Simulation summary

DFT-PBEsol gives Ba$_2$Au$_4$CuGe$_3$ in P-4m2 a calculated E$_{gap}$ of 0.0 eV. DFT-r2SCAN predicts that In$_2$GaPAs$_2$ in I-4m2 has an electron effective mass m* of 0.04 m₀. r2SCAN+D3(BJ) predicts that Ag$_2$HgSiS$_2$Se$_2$ in Fmm2 has an electron effective mass m* of 0.13 m₀. HSE06@PBE gives monoclinic HfO$_2$ in P2$_1$/c (biaxial ε$_∥$ = -1.5%, (001) plane) a calculated direct band gap of 5.985 eV. Experimentally, unstrained HfO2 (monoclinic, P21/c) has a smallest direct gap of 5.61 eV (powder, 300 K, diffuse reflectance). MACE-MPA-0 (machine-learned potential) gives MnFe2PdNi2 in P4mm a K$_0$ of 138 GPa. PET-OMat-S+D3(BJ) (machine-learned potential) gives C$_{14}$H$_{14}$N$_4$O$_6$ in P-1 a cell volume per atom of 9 Å^3/atom. In the lab, it shows a volume of 8.87 Å³/atom (100 K, diffraction). SevenNet-l3i5 (machine-learned potential) gives Ru$_2$Ir$_9$Co in P4/mmm a cell volume per atom of 14 Å^3/atom. DFT-r2SCAN predicts that NaAgC$_2$ in P4$_2$/mmc has a harmonic average of the effective mass of holes over crystal directions of 1.436 m₀.